Calculated properties

crystal	space group	case	expt.	theory	volume [Å³/atom]
cadmium zinc mercury telluride (Cd₄ZnHgTe₆)	Pm, No. 6	+2.25% [010] uniaxial strain	-	DFT-r2SCAN	34.4
TiSnS₃Se	P3m1, No. 156	-	-	PBE+D3(BJ)	20.4
intermetallic TiPtAl₂	Fm3̄m, No. 225	-	-	CHGNet 0.3.0 (machine-learned potential)	14.9
strontium manganese cobalt arsenide (SrMnCoAs₂)	I4̄m2, No. 119	ε_biax = +1.6% in the (001) plane	-	MACE-MPA-0 (machine-learned potential)	19.1
brannerite-type zinc metavanadate	-	-	ZnV2O6 (C2): volume 11.07 Å³/atom (diffraction)	DFT-r2SCAN	11.0
BC8 tin	-	-	Sn (I41/amd): volume 27.05 Å³/atom (diffraction)	LAK	35.2
BaSiN2	P3m1	-	BaSiN2 (Cmce): volume 15.09 Å³/atom (150 K, diffraction)	MACE-MPA-0+D3(BJ) (machine-learned potential)	16.5
ordered Si₀.₅Ge₀.₃₇₅Sn₀.₁₂₅	R3m, No. 160	-	-	DFT-PBE	23.4
chromium niobium nitride (CrNbN₂)	P6̄m2, No. 187	in the ferromagnetic phase	-	DFT-PBEsol	9.4
niobium hafnium sulfide (NbHfS₄)	P3̄m1, No. 164	-	-	DFT (LDA)	18.9
LuYAl2O6	Imm2	-	-	DFT-PBEsol	10.0
intermetallic Ru₃Co₂	P3̄m1, No. 164	-	-	MACE-MPA-0 (machine-learned potential)	13.8
ordered Ta₀.₅Nb₀.₅C	C2/m, No. 12	-	-	DFT-PBE	11.2
HfTiN₂Cl₂	Pmm2, No. 25	-	-	DFT (LDA)	16.9
intermetallic Ti₂Cd	I4/mmm, No. 139	-	volume 18.36 Å³/atom (diffraction)	MACE-MPA-0 (machine-learned potential)	18.3
Ti₃C₂Si	P6₃/mmc, No. 194	+1% [11̄00] uniaxial strain	unstrained Ti3C2Si (P63/mmc): volume 11.96 Å³/atom (diffraction)	PET-OMat-S (machine-learned potential)	12.2
Pd₂Ir₂GeSi	P6̄m2, No. 187	-	-	DFT (LDA)	13.7
BaCdAsF	P4/nmm	+2% uniaxial strain along [001]	-	rev-vdW-DF2	24.2
intermetallic AuZnGa	F4̄3m, No. 216	-	-	DFT-PBEsol	18.2
MgCr₂O₄ (magnesium chromite)	Cmc2₁, No. 36	+1% [001] uniaxial strain	unstrained MgCr2O4 (Fd-3m): volume 10.33 Å³/atom (diffraction)	DFT-PBE	9.6
MgRu₆As₂P₂	Amm2, No. 38	ε_biax = +1% in the (001) plane	-	DFT-PBE	14.7
HfZr₂CN₂	C2/m, No. 12	-	-	PET-OMat-S (machine-learned potential)	12.3
ordered Mg₀.₅Zn₀.₅O	Pmn2₁, No. 31	-	-	PBEsol+D3(BJ)	11.7
C15 CaAl₂	Fd3̄m, No. 227	-	volume 21.49 Å³/atom (diffraction)	DFT-PBE	21.4